According to r²SCAN+D4, I6BrCl (space group P1) has a density of 4.54 g/cm³ and an energy above competing phases of 38 meV/atom.
According to a fit to the RPA's screening (on r²SCAN's bands), orthorhombic perovskite MgNaH3 has an inverse range of the screening of 1.15 Å⁻¹.
At the DFT (r2SCAN) level, PbCdBa (space group P-6m2, #187) shows a volume of 36.4 Å³ per atom.
According to r²SCAN+U, Mn2Pb7O11 (space group R3, #146) has a density of 6.71 g/cm³ and an energy above competing phases of 287 meV/atom.
According to r²SCAN+U, Mn2CuF6 (space group P4_2/mnm, #136) (remark: the magnetic order is undecided) has a largest atomic moment of 4.20 μB, a magnetisation of 0.92 T and a lead of parallel spins over the best other order of -37.8 meV per magnetic atom.
At the hybrid DFT (HSE06) level, TlCsF3 (space group C2/m, #12) shows a computed band gap of 3.44 eV.
At the r²SCAN+U level, MnCoBe2O4 (space group Pc, #7) shows a formation energy of -2.28 eV per atom.
According to DFT (r2SCAN), PaOF3 (space group P4_122, #91) has a formation energy of -3.96 eV per atom.
According to r²SCAN+rVV10, wurtzite-derived Mg2SbN3 (space group Cmc2_1, #36) has an energy above competing phases of -32 meV/atom.
According to DFT (r2SCAN), Li2GeAs2 (space group C2/c, #15) has a density of 3.75 g/cm³ and a cohesive energy of 2.99 eV/atom.
According to r²SCAN+U, Ra2UZrO6 (space group Fm-3m) has a density of 8.74 g/cm³ and an energy above competing phases of 4 meV/atom.
At the r²SCAN+rVV10 level, SrPbHf2O6 (space group Imm2) shows a formation energy of -3.28 eV per atom.
At the DFT (r2SCAN) level, Co2RbF7 (space group P4/mbm, #127) shows a formation energy of -2.35 eV per atom.
According to DFT (r2SCAN), AuBiNa2O4 (space group P-1, #2) has a formation energy of -1.16 eV per atom.
According to DFT (r2SCAN), YB3O6 (space group Ibam, #72) has a volume of 9.8 Å³ per atom.
At the r²SCAN+U level, MnCrO4H2 (space group Fdd2, #43) shows a formation energy of -1.78 eV per atom.
At the DFT (PBE) level, Rh3Te (space group P4/nmm, #129) shows a formation energy of -0.10 eV per atom.
At the DFT (r2SCAN) level, Y2BiO2 (space group I4/mmm) shows a net magnetic moment of 0.00 μB per atom.
Experiment gives NiK2F4 (I4/mmm) a volume of 14.99 Å³/atom (diffraction). According to DFT (r2SCAN), layered perovskite NiK2F4 has a volume of 14.9 Å³ per atom.
According to r²SCAN+rVV10, Cr2KO4 (space group P2_1/m, #11) has a density of 3.77 g/cm³, an energy above competing phases of 35 meV/atom, a cohesive energy of 5.13 eV/atom and a states at Fermi level of 0.55 per eV per atom.
When ZrN (NaCl type, Fm-3m) is measured, the cohesive energy is 7.52 eV per atom. When ZrN (cubic, Fm-3m) is measured, the density is 7.35 g/cm³ (theoretical density). According to DFT (r2SCAN), ZrN (space group P6_3/mmc, #194) (nonmagnetic calculation) has a density of 7.15 g/cm³, a cohesive energy of 7.08 eV/atom and a states at Fermi level of 0.34 per eV per atom.
According to r²SCAN+U+rVV10, InNiCl3 (space group P6_3/mmc, #194) has a density of 4.01 g/cm³ and an energy above competing phases of 118 meV/atom.
According to r²SCAN+rVV10, ThAu2Tl2Te4 (space group I-42d, #122) has a formation energy of -0.55 eV per atom.
At the DFT (r2SCAN) level, LiNiBi (space group F-43m) shows a net magnetic moment of 0.00 μB per atom.